Calculated properties

Cd2 K1 O3 Rb1 (R-3m) by MACE-MPA-0 (machine-learned potential) → ΔHf -0.89 eV per atom
C1 Mo1 N1 Nb1 (P3m1) by MACE-MPA-0 (machine-learned potential) → volume 10.8 Å³/atom
zinc-blende InP (F-43m), -1.5% uniaxial strain along [110] by GFN1-xTB (tight binding) (remark: without LO-TO splitting) → ω_max(Γ) 337 1/cm; vs measured: unstrained InP (zinc blende, F-43m): highest zone-centre phonon = 302 cm⁻¹ (confocal micro-Raman)
La1 Nb1 O6 Pb2 (Amm2) by HSE06@PBE → theoretical bandgap energy 3.95 eV
Sc2GaN3 (P4/mmm) by PET-MAD-S 1.6 (machine-learned potential) → GH 152.1 GPa, polycrystalline Young's modulus (Hill) 365.5 GPa, C11 426.6 GPa, C12 59.88 GPa, C13 124.2 GPa, C33 367.4 GPa
Mo1 Nb1 O8 Ti2 (C2/m), at 4 GPa by optB88-vdW → total magnetic moment per atom 0.17 μB/atom
Co1 Cu1 Fe2 (P2/m), +3.6% biaxial strain parallel to (001) by GGA-PBE → longest center-to-vertex distance in the Fe coordination polyhedron 2.636 Å, out-of-plane strain ε⊥ for the (001) orientation -2.149 %
B2 RuTi (Pm-3m) by GGA-PBEsol → volume 14.1 Å³/atom; vs measured: volume = 14.42 Å³/atom (diffraction)
α-SnO by rev-vdW-DF2 → bulk modulus K 39 GPa; vs measured: bulk modulus = 35 GPa (powder, energy-dispersive X-ray diffraction under pressure)
CoFe (P-6m2) by GGA-PBEsol (remark: doubtful) → near-Fermi-level density of states (DOS, window half-width ≈ 0.2 eV) 1.739 states/eV per atom, mean Fermi velocity ⟨vF⟩ 2.544 10⁵ m/s
hexagonal diamond Si (P63/mmc) by Tersoff (force field) → C44 45.39 GPa, VRH Poisson's ratio 0.274, HV (empirical estimate) 7.847 GPa, vL (polycrystal) 8.473 km/s, polycrystalline transverse sound velocity 4.725 km/s, Debye temperature ΘD from the average sound velocity 576.7 K; vs measured: Si (Fd-3m): Vickers hardness = 12 GPa, longitudinal speed of sound = 9.05 km/s, transverse speed of sound = 5.35 km/s (298 K, isotropic average from elastic moduli), Debye temperature = 640 K (bulk value); Si (diamond, Fd-3m): Poisson's ratio = 0.22 (single crystal)
Si2GeN4 (P21/m), +2.4% biaxial strain in the (100) plane by GFN1-xTB (tight binding) → electron effective mass m* 0.87 m₀